{"compound": "SrIr2P2", "space_group": "I4/mmm", "system": "-3% uniaxial strain along [110]", "method": "r2SCAN", "cell volume per atom [Å³ per atom]": 18.4}
{"compound": "AlB2-type tantalum diboride", "space_group": "P6/mmm", "system": "+3% biaxial strain in the (10-10) plane", "experiment": "unstrained TaB2 (P6/mmm): volume = 8.98 Å³/atom (diffraction)", "method": "PBEsol", "cell volume per atom [Å³ per atom]": 9.4}